According to PBEsol, tetragonal InCuAg₂S₄ in I4̄2m, #121 has a volume of 21.3 Å³/atom. According to SevenNet-0 (machine-learned potential), tetragonal yttrium tantalate in P4̄m2, #115 (P = 7.5 GPa) has a volume of 11.1 Å³/atom. In the lab, YTaO4 (P2/c) at ambient pressure shows a volume of 12.25 Å³/atom (diffraction).